Simulation summary

Experimentally, bulk Ba2N (R-3m) has a band gap of 0 eV (metallic, no gap). According to LDA, the (10-11) surface of Ba2N (R-3m) (16.8 Å film) has a theoretical electronic band gap of 0.00 eV.